optB88-vdW predicts that HfZrCuAgSn4 [Pmm2] (1 + 1 superlattice) has a density of states within about 0.4 eV of the Fermi level of 0.439 states/eV per atom.

r2SCAN-L predicts that Co2FeZn [Fm-3m] has a density of states within about 0.4 eV of the Fermi level of 0.729 states/eV per atom, a spin polarisation near the Fermi level of -43.70 % and a largest spin moment on one atom of 2.639 μB.

rMS-RPBEl gives SnTi3 [Pm-3n] a density of states within about 0.4 eV of the Fermi level of 1.461 states/eV per atom.

r2SCAN-L predicts that CdZn2Bi2 [P-3m1] has a density of states within about 0.4 eV of the Fermi level of 0.332 states/eV per atom.

r²SCAN predicts that Co2CuGa2Ti [Amm2] has a density of states within about 0.4 eV of the Fermi level of 0.574 states/eV per atom.

r²SCAN predicts that Au2Hf3Ti3 [Pmma] (superlattice, 2/2 stacking) has a density of states within about 0.4 eV of the Fermi level of 0.896 states/eV per atom.

r²SCAN gives AlMo2N [P-6m2] a density of states within about 0.4 eV of the Fermi level of 0.629 states/eV per atom.

GGA-PBEsol predicts that C54-Si2Ti has a density of states within about 0.4 eV of the Fermi level of 0.360 states/eV per atom, a shear modulus (Hill average) of 120.3 GPa, a Young's modulus (Hill average) of 286.1 GPa, a Poisson's ratio (Hill average) of 0.189, a longitudinal speed of sound in a polycrystal of 8.668 km/s and a transverse speed of sound in a polycrystal of 5.367 km/s. Experimentally, it has a shear modulus of 116.9 GPa (single crystal, Hill average of Nakamura's measured elastic constants), a Young's modulus of 270 GPa (orthorhombic), a Poisson's ratio of 0.24, a longitudinal speed of sound of 8.63 km/s (at room temperature, from the elastic constants, on a single crystal) and a transverse speed of sound of 5.345 km/s (single crystal, Hill average of Nakamura's measured single-crystal elastic constants).